compound & symmetry & system & functional & calculated min. direct gap [eV] & lab value \\
\hline
Hf2GeSiO8 & P2/m & - & DFT-HSE06 & 3.507 & - \\
YSc$_2$In$_2$N$_5$ & R3m & ε_[0001] = +1.5%, uniaxial & DFT-r2SCAN & 2.019 & - \\
CS$_2$ & Pbcn & - & DD-RSH-CAM & 5.296 & - \\
Cd$_5$HgS$_3$Te$_3$ & Cm & - & TPSSh & 0.999 & - \\
ordered InP$_{0.5}$As$_{0.5}$ & P$\bar{4}$m2 & - & LAK & 0.761 & - \\
GaCuO$_2$ & R$\bar{3}$m & fixed AuCuO$_2$ cell & HISS+SOC & 2.766 & unstrained GaCuO2 (Pna21): band gap = 1.47 eV (powder, diffuse reflectance absorption edge) \\
SiBi4Te7 & P-3m1 & - & EV93 & 0.750 & - \\
La2TaNbN4O2 & Pm & on the lattice of Y2TaNbN4O2 & DFT-PBEsol & 2.118 & - \\
YAB (YAl3B4O12) & R32 & at 4 GPa & DFT-HSE06 & 7.522 & YAl3B4O12 (R32) at ambient pressure: optical gap = 7.29 eV (vacuum-ultraviolet transmission cutoff) \\
SiSSe & P2 & fixed GeSSe cell & HSE06+D3(BJ) & 1.625 & - \\
BiSF & P63mc & - & rev-vdW-DF2 & 1.906 & - \\
NaAg$_2$AlF$_6$ & Fm$\bar{3}$m & under 6 GPa pressure & DFT-HSE06 & 4.808 & - \\